We ran r2SCAN+rVV10 on InTe (space group R3m) and found that its formation enthalpy is -0.4 eV atom⁻¹. When InTe (I4/mcm) is measured, the formation enthalpy is -71.2 kJ/mol (298.15 K, direct synthesis in a calorimetric bomb).
We ran r2SCAN meta-GGA on Cu1 Na1 O2 (space group C2/m, No. 12) and found that its formation enthalpy is -1.1 eV atom⁻¹.
When PtSc6Cl10 (space group P-1) is calculated with r2SCAN+rVV10, the formation enthalpy is -2.1 eV atom⁻¹.
When Be1 Hg2 S4 Sn1 (space group I-42m, No. 121) is calculated with r2SCAN meta-GGA, the formation enthalpy is -0.4 eV atom⁻¹.
We ran r2SCAN meta-GGA on Co2 Cs1 S2 (space group I4/mmm, No. 139) and found that its formation enthalpy is -0.7 eV atom⁻¹.
We ran r2SCAN+rVV10 on Ba2 F2 O3 Zr1 (space group I-4m2, No. 119) and found that its formation enthalpy is -3.6 eV atom⁻¹.
When F6 Fe1 Li2 Na1 (space group R3, No. 146) is calculated with r2SCAN+U, the formation enthalpy is -2.9 eV atom⁻¹.
When As1 Br1 Th1 (space group Pnma, No. 62) is calculated with r2SCAN meta-GGA, the formation enthalpy is -1.6 eV atom⁻¹.
When SrPb(CN2)2 (space group Pmc21) is calculated with r2SCAN meta-GGA, the formation enthalpy is -0.5 eV atom⁻¹.
We ran HSE06+D3 on Zn2SeBr2 (space group P-4m2) and found that its formation enthalpy is -0.9 eV atom⁻¹.
We ran rev-vdW-DF2 on Mg1 O2 Tl2 (space group R-3m, No. 166) and found that its formation enthalpy is -1.4 eV atom⁻¹.
When Cu3 In2 P5 Sr4 (space group P-6m2, No. 187) is calculated with HSE06 hybrid DFT, the formation enthalpy is -0.9 eV atom⁻¹.
We ran r2SCAN meta-GGA on C1 Ce1 Ru3 (space group Pm-3m, No. 221) and found that its formation enthalpy is -0.3 eV atom⁻¹.
When H1 Li1 (space group P63/mmc, No. 194) is calculated with r2SCAN meta-GGA, the formation enthalpy is -0.4 eV atom⁻¹. Experiment gives H1 Li1 (Fm-3m) a formation enthalpy of -21.6 kcal/mol (298 K, calorimetry).
When Br2 Ge2 Se1 (space group Cm, No. 8) is calculated with r2SCAN+rVV10, the formation enthalpy is -0.4 eV atom⁻¹.
We ran r2SCAN meta-GGA on Cu1 Fe1 Ge2 Lu1 (space group I-4m2, No. 119) and found that its formation enthalpy is -0.4 eV atom⁻¹.
When As1 Li1 Os1 (space group P4/nmm, No. 129) is calculated with r2SCAN+rVV10, the formation enthalpy is -0.3 eV atom⁻¹.
We ran r2SCAN meta-GGA on Ba1 Cd2 (space group Imma, No. 74) and found that its formation enthalpy is -0.4 eV atom⁻¹.
We ran r2SCAN meta-GGA on Sc2TcAl (space group Fm-3m) and found that its formation enthalpy is -0.4 eV atom⁻¹.
We ran DFT (PBE) on Ga2 Ir1 Mg1 (space group P42/mnm, No. 136) and found that its formation enthalpy is -0.4 eV atom⁻¹.
We ran r2SCAN meta-GGA on PdCu4Al2 (space group C2/m) and found that its formation enthalpy is -0.3 eV atom⁻¹.
When Cd1 Se2 Sn1 (space group R-3m, No. 166) is calculated with DFT (PBEsol), the formation enthalpy is -0.4 eV atom⁻¹.
When O4 Sc1 Ta1 (space group Cmmm, No. 65) is calculated with DFT (PBEsol), the formation enthalpy is -3.2 eV atom⁻¹.
We ran r2SCAN meta-GGA on Ce1 N4 Zr2 (space group R-3m, No. 166) and found that its formation enthalpy is -1.7 eV atom⁻¹.
We ran r2SCAN meta-GGA on aluminogermanate sodalite Na4Al3Ge3O12Cl and found that its formation enthalpy is -2.4 eV atom⁻¹.
We ran r2SCAN+rVV10 on BaBi2 (space group Cmcm) and found that its formation enthalpy is -0.8 eV atom⁻¹.
When Cs1 In2 Sb2 (space group I4/mmm, No. 139) is calculated with r2SCAN+rVV10, the formation enthalpy is -0.4 eV atom⁻¹.
We ran r2SCAN meta-GGA on Li1 N4 Ta3 (space group Pnnm, No. 58) and found that its formation enthalpy is -1.4 eV atom⁻¹.
When demicheleite-(Br) (BiSBr) is calculated with vdW-DF-cx, the formation enthalpy is -0.6 eV atom⁻¹. When it is measured, the formation enthalpy is -168 kJ/mol (give or take 0.02, at 298 K, from decomposition pressures).
We ran DFT (PBE) on Ag6 Sr5 Te2 (space group R-3m, No. 166) and found that its formation enthalpy is -0.7 eV atom⁻¹.
We ran r2SCAN+rVV10 on Al2 Li3 (space group P63/mmc, No. 194) and found that its formation enthalpy is 0.0 eV atom⁻¹.
We ran vdW-DF-cx on TaNbS2Cl2 (space group P3m1) and found that its formation enthalpy is -1.3 eV atom⁻¹.